r2SCAN gives Cs1 F5 Tl2 Zn1 (I4/mcm) a volume of 20 Å3/atom.
r2SCAN predicts that Sr2TbInS5 (Cmc21) has a volume of 25 Å3/atom.
r²SCAN+U gives La1 Mn2 O7 Sr2 (I4mm) a volume of 13 Å3/atom.
r2SCAN gives Al1 Gd3 S7 V1 (P6₃) a volume of 21 Å3/atom.
r2SCAN predicts that Ge2 Sc5 (C2/c) has a volume of 22 Å3/atom.
r2SCAN predicts that Ag3 Al4 Ca2 Sn1 (P4̄m2) has a volume of 21 Å3/atom.
r2SCAN predicts that ZrZn2 (P6/mmm) has a volume of 17 Å3/atom. Experiment gives ZrZn2 (Fd-3m) a volume of 16.86 Å³/atom (diffraction).
r²SCAN+U predicts that Ga1 Mo1 O5 Sr1 (C2/c) has a volume of 13 Å3/atom.
r2SCAN gives Au1 Pd8 Sb2 (C2/m) a volume of 16 Å3/atom.
r2SCAN gives Fe2 In9 Sr1 (P6/mmm) a volume of 24 Å3/atom.
r²SCAN+rVV10 predicts that Rb2ZrI4Br2 (I4/mmm) has a volume of 39 Å3/atom.
r²SCAN+rVV10 predicts that K4 S8 U3 Zr1 (R3̄m) has a volume of 25 Å3/atom.
r2SCAN predicts that Co2 Ga9 La1 (P6/mmm) has a volume of 17 Å3/atom.
r²SCAN+U predicts that Fe1 Li4 O6 Pb1 (C2) has a volume of 10 Å3/atom.
r2SCAN gives Ce4 Ge6 Mg5 (Cmc2₁) a volume of 24 Å3/atom.
r²SCAN+rVV10 predicts that Pd2 Se6 V1 (C2/m) has a volume of 20 Å3/atom.
r²SCAN+rVV10 predicts that Co2 Cs2 I17 La10 (C2/m) has a volume of 41 Å3/atom.
r2SCAN gives Ba1 Ga6 Pt1 (P4/mmm) a volume of 20 Å3/atom.
r²SCAN+rVV10 predicts that La3MgO (Cmmm) has a volume of 27 Å3/atom.
r2SCAN predicts that Ag2 Cl1 F2 (Fddd) has a volume of 17 Å3/atom.
r2SCAN gives Li6 O6 Po1 (R3̄m) a volume of 11 Å3/atom.
r2SCAN gives Cu1 Ti1 Zn1 (P6̄m2) a volume of 14 Å3/atom.
r²SCAN+rVV10 predicts that calcium bisulfide (P3̄m1) has a volume of 19 Å3/atom.
r2SCAN gives Mo₂AlC MAX phase a volume of 13 Å3/atom.
r2SCAN predicts that Bi2 Ce1 Li3 (P3̄m1) has a volume of 24 Å3/atom. In experiments on it, the volume is 23.63 Å³/atom (200 K, diffraction).
r2SCAN predicts that K3PaU2O9 (P-3m1) has a volume of 16 Å3/atom.
r2SCAN predicts that Cs2KTmF6 (Fm-3m) has a volume of 21 Å3/atom.
r2SCAN predicts that F6 Li2 Sr1 Zn1 (R3) has a volume of 11 Å3/atom.
r2SCAN gives La4Si2O7Se3 (I41/amd) a volume of 17 Å3/atom.
r²SCAN+U gives Ba2 F9 K1 Ni2 (R3m) a volume of 14 Å3/atom.
r2SCAN predicts that Ca2 Ir2 La3 (C2/m) has a volume of 30 Å3/atom.
r2SCAN gives Au6 Cu1 Sn1 (C2/m) a volume of 18 Å3/atom.